Simulation summary

| Formula | Symmetry | Case | Functional | Remark | Result | measured |
|---|---|---|---|---|---|---|
| F6InZn | R-3, #148 | - | DFT (PBEsol) | - | density of states within about 0.2 eV of the Fermi level 0.952 states/eV per atom; shear modulus (Hill average) 19.71 GPa; Young's modulus (Hill average) 42.70 GPa; elastic constant C11 36.82 GPa; elastic constant C12 -9.16 GPa; elastic constant C13 17.47 GPa | - |
| HfZrBi | I4mm | - | r2SCAN+SOC | - | density of states within about 0.2 eV of the Fermi level 0.882 states/eV per atom; mean Fermi velocity 2.724 10⁵ m/s | - |
| Al2C2La | P-3m1, #164 | (10-11) facet, 11.0 Å thick | PBEsol+SOC | - | density of states within about 0.2 eV of the Fermi level 0.279 states/eV per atom | - |
| Au3La3Y2 | Immm, #71 | (0 1 0) facet, 8.0 Å thick | HSE06 hybrid DFT | - | density of states within about 0.2 eV of the Fermi level 0.989 states/eV per atom | - |
| AlCu2Mn Heusler alloy | Fm-3m, #225 | - | HSE06 hybrid DFT | - | density of states within about 0.2 eV of the Fermi level 0.252 states/eV per atom; spin polarisation near the Fermi level -14.90 %; largest spin moment on one atom 4.092 μB | ordered moment = 3.7 μB (for Mn, 77 K, neutron diffraction) |
| Cu3Sn | Pm-3m, #221 | (1 1 1) facet, 8.8 Å thick | DFT (PBEsol) | - | density of states within about 0.2 eV of the Fermi level 0.437 states/eV per atom | - |
| BrISc | P21/m, #11 | sheet, 3 layers thick | mBEEF | doubtful: the cells may differ in a second way, such as a distortion that only some of them made, so their differences needn't come from the stated change | density of states within about 0.2 eV of the Fermi level 0.723 states/eV per atom | - |
| InSbSn | P63mc, #186 | - | DFT (PBEsol) | - | density of states within about 0.2 eV of the Fermi level 0.423 states/eV per atom | - |
| CaPd2Sn | - | (001) film, thickness t ≈ 11 Å (ordered-cell indices), Mg substitution at the outermost Ca sites | r2SCAN meta-GGA | - | density of states within about 0.2 eV of the Fermi level 0.396 states/eV per atom | - |
| C4FeSc3 | Immm, #71 | - | DFT-LDA | - | density of states within about 0.2 eV of the Fermi level 0.460 states/eV per atom; spin polarisation near the Fermi level -16.64 %; largest spin moment on one atom 0.704 μB | - |
| RuSc2Zn2 | I4/mmm, #139 | (1 0 1) facet, 6.3 Å thick | HSE06 hybrid DFT | - | density of states within about 0.2 eV of the Fermi level 0.535 states/eV per atom | - |
| Al3Ti2Zn | - | (100) film, thickness t ≈ 8 Å (ordered-cell indices), In substitution at the outermost Al sites | HSE06 hybrid DFT | - | density of states within about 0.2 eV of the Fermi level 0.413 states/eV per atom | - |